Compound; Space group; Method; Result; measured
Mg2CuAg; Fm-3m; r²SCAN; "unscreened plasma energy of free electrons 8.59 eV; lowest plasmon 9.51 eV; plasmonic quality −ε1/ε2 at 633 nm 0.52; sunlight absorbed by an opaque piece 18 %; daylight through a 10 nm film 20 %; mean interband ε2 from 800 to 2500 nm 13"; -
Ga₂Au₄Mg₂Sr₃; P3̄m1; r²SCAN; "quadrupole coupling size (Ga) 47.5 MHz; highest NQR line (Ga) 23.8 MHz"; -
VNbGeC; P3̄m1; r²SCAN; "electrons per atom (filled shells, Nb 4d) 4.1; band centre from the Fermi level (filled shells, Nb 4d) -3.62 eV; electrons per atom (filled shells, V 3d) 3.9; band centre from the Fermi level (filled shells, V 3d) -2.65 eV; electrons per atom (filled shells, Ge 4s) 1.4; band centre from the Fermi level (filled shells, Ge 4s) -9.05 eV"; -
RaAmC₂O₆F; R3̄m; HSE06; calculated band gap 3.2 eV; -
Sc4Sb2AsP; P2/m; r²SCAN; formation energy -1.4 eV/atom; -
CuK₂Br₂Cl₂; Fmmm; r2SCAN+U+rVV10; "mean Bader basin volume (K) 20.8 Å³; mean Bader basin volume (Cu) 16.2 Å³; mean Bader basin volume (Br) 40.0 Å³; mean Bader basin volume (Cl) 32.1 Å³"; -
KIn4I5; I4/m; r2SCAN+rVV10; "hole mass (in the ab plane) 0.74 m_e; hole mass (along c) 0.27 m_e"; -
Ti2CrNiIr2Ga2; P-4m2; r²SCAN; formation energy -0.7 eV/atom; -
SnScCa; P4/nmm; r²SCAN; "resistivity times mean free path along worst axis 207 ×10⁻¹⁶ Ω m²; spin polarisation of current 100 %"; -
Sr₄As₂Te; Fd3̄m; r2SCAN+rVV10; electron effective mass 0.41 m_e; -
ZnCd₄O₅; R3m; r²SCAN; bulk modulus 111 GPa; -
stibivanite (VSb₂O₅); C2/c; r2SCAN+U; mean spins with what they induce (V) 1 μB; -
ZnEu₂P₂; Cmc2₁; r²SCAN; "log moment slope with log volume 0.01; hydrostatic bulk modulus 54.3 GPa"; -
tungsten disulphide (WS₂); P6̄m2; HSE06; calculated band gap 1.9 eV; WS2 (P-6m2): optical gap = 2.0 eV (film, 1 layer, photoluminescence)
Cs₃As₂; C2/c; r2SCAN+rVV10; volume 40 Å³/atom; -
CsPuS₂O₈; R3̄; r2SCAN+U; "sizes of spin moments (with spin-orbit coupling, Pu) 4.31 μB; net spin moment (with spin-orbit coupling) 4.86 μB per formula unit"; -
In₄Ni₂MgCa; Amm2; r²SCAN; "quadrupole coupling size (Mg) 6.13 MHz; highest NQR line (Mg) 1.68 MHz"; -
In₃Y₂Si₂; C2/m; r²SCAN; "electrons per atom (filled shells, Si 3p) 2.9; band centre from the Fermi level (filled shells, Si 3p) -3.56 eV"; -
ytterbium orthoarsenate (YbAsO₄); I4₁/amd; r²SCAN; "field gradient Vzz (As) -3.64 ×10²¹ V/m²; field gradient's asymmetry (As) 0.13; quadrupole coupling size (As) 27.4 MHz; highest NQR line (As) 13.7 MHz; field gradient Vzz (O) 12.8 ×10²¹ V/m²; field gradient's asymmetry (O) 0.12"; -
GaPd₂Sr₈; Cm; r²SCAN; "nearest neighbours (Sr–Pd) 3.07 Å; nearest neighbours (Sr–Ga) 3.28 Å"; -
UGa₂TlBr₈; P2/m; r2SCAN+rVV10; "electron density of states mass 6.7 m_e; effective density of conduction states at 300 K 4.4e+20 per cm³; distance to the next conduction band of its spin 0.08 eV; hole mass 1.3 m_e; hole density of states mass 1.1 m_e; effective density of valence states at 300 K 3e+19 per cm³"; -
Pd8Ga2Sn; C2/m; r²SCAN; "states at the Fermi level per eV per atom of its element (Pd 4d) 0.27; states at the Fermi level per eV per atom of its element (Ga 4s) 0.091; states at the Fermi level per eV per atom of its element (Ga 4p) 0.31; states at the Fermi level per eV per atom of its element (Sn 5s) 0.086; states at the Fermi level per eV per atom of its element (Sn 5p) 0.38"; -
Au₂SrS₂; I4₁/amd; r2SCAN+rVV10; electron effective mass 0.45 m_e; -
Ca2MnRuO6; P21/c; r2SCAN+U; volume 11 Å³/atom; -